Simulation summary

Formula & Symmetry & Case & experiment & Theory & Remark & Result \\
\hline
4H-silicon carbide & - & started as P63mc & formation enthalpy -66.6 kJ/mol (4H) & r2SCAN & doubtful: it includes the strain energy of another functional's geometry & formation energy -0.36 eV/atom \\
ordered CuSe$_{0.5}$Te$_{0.5}$ & P-6m2 & - & - & r2SCAN & - & volume 18.8 Å³/atom \\
CoFeMn$_{2}$ & P4/mmm & - & - & PBE & - & net magnetic moment 1.76 μB/atom \\
nickel orthotellurate & R3 & - & - & r2SCAN & - & calculated gap between filled and empty bands at the mesh's k-points, which can be wider than the band gap (0 if under 0.1 eV) 1.46 eV \\
ordered HgS$_{0.5}$Te$_{0.5}$ & P3m1 & on the lattice of Cd2STe & - & PET-OMat-S (machine-learned potential) & without LO-TO splitting & highest zone-center phonon frequency 227 cm-1 \\
C$_{4}$Ta$_{2}$TiV$_{5}$ & P3m1 & - & - & PBEsol & - & density of states within about 0.4 eV of the Fermi level 0.639 states/eV per atom \\
C15 HfZn$_{2}$ & Fd-3m & - & volume 16.34 Å³/atom (diffraction) & r2SCAN & - & volume 16.1 Å³/atom \\
AlGaInSb$_{3}$ & P3m1 & - & - & PET-OMat-S (machine-learned potential) & - & formation energy -0.11 eV/atom \\
ordered Cd$_{0.75}$Hg$_{0.25}$S & P3m1 & on the lattice of Cd3HgSe4 & - & Stillinger-Weber (force field) & without LO-TO splitting & highest zone-center phonon frequency 344 cm-1 \\
ordered Ge$_{0.625}$Si$_{0.375}$ & P3m1 & -2.4% uniaxial strain along [11-20] & - & PBEsol0 & - & calculated band gap 1.14 eV \\
alpha-silicon nitride & - & +2.4% biaxial strain in the (10-10) plane & - & RPBE & doubtful & hole mass (harmonic mean over directions) 1.481 m_e \\
ordered MoS$_{1.5}$Se$_{0.5}$ & - & freestanding sheet, +1.5% uniaxial strain along a shortest lattice vector & - & PBEsol & doubtful & electron affinity 3.96 eV \\
HfSi$_{4}$Ti$_{2}$W & Pm & -3% biaxial strain in the (001) plane & - & PET-MAD-S 1.6 (machine-learned potential) & - & volume 14.5 Å³/atom \\
GeN$_{4}$OSeSi$_{3}$ & P1 & +0.75% biaxial strain in the (100) plane & - & CHGNet 0.3.0+D3(BJ) (machine-learned potential) & - & volume 13.3 Å³/atom \\
In4NPAs2 & Cm & - & - & PET-OMAD-S (machine-learned potential) & - & lowest optical phonon at the zone centre (negative if imaginary) 34.24 cm⁻¹ \\
t-hafnia & - & - & HfO2 (monoclinic, P21/c): band gap 5.31 eV (powder, 300 K, diffuse reflectance) & vdW-DF-cx & - & calculated band gap 4.60 eV \\
MoNbO$_{5}$ & Amm2 & -2.4% biaxial strain in the (001) plane & - & PET-OMat-S (machine-learned potential) & - & volume 13.7 Å³/atom \\
ferroselite (iron diselenide) & - & -1.2% uniaxial strain along [010] & unstrained FeSe2 (Pnnm): volume 16.61 Å³/atom (diffraction) & PBEsol & doubtful & volume 15.9 Å³/atom \\
Hf$_{2}$S$_{6}$V & - & freestanding sheet & - & rev-vdW-DF2 & - & calculated band gap 0.00 eV \\
NiAs-type CrSb & P63/mmc & - & volume 19.88 Å³/atom (diffraction) & PET-OMat-S (machine-learned potential) & - & volume 20.5 Å³/atom \\
CaSrO2 & P4/mmm & - & - & SCAN & - & volume 17.4 Å³/atom \\
N$_{6}$NbTi$_{5}$ & P-3m1 & +0.75% uniaxial strain along [1-100] & - & r2SCAN & - & density of states within about 0.4 eV of the Fermi level 0.432 states/eV per atom; energy relative to the unstrained cell 0.698 meV/atom; uniaxial stress, positive in tension 3.161 GPa \\
FePtNi2 & P2/m & +2.25% biaxial strain in the (010) plane, other dimensions held & - & PBEsol & - & mean distance to the nearest neighbour 2.525 Å; shortest distance from Ni to its first shell of neighbours 2.480 Å; longest distance from Ni to its first shell of neighbours 2.716 Å \\
Pd & Fm-3m & - & longitudinal speed of sound 4540 m/s, or 4.54 km/s (fcc, 293 K), transverse speed of sound 1900 m/s (fcc), Debye temperature 274 K (low-temperature value) & EAM (force field) & - & longitudinal speed of sound in a polycrystal 4.659 km/s; transverse speed of sound in a polycrystal 2.029 km/s; elastic Debye temperature 278.3 K \\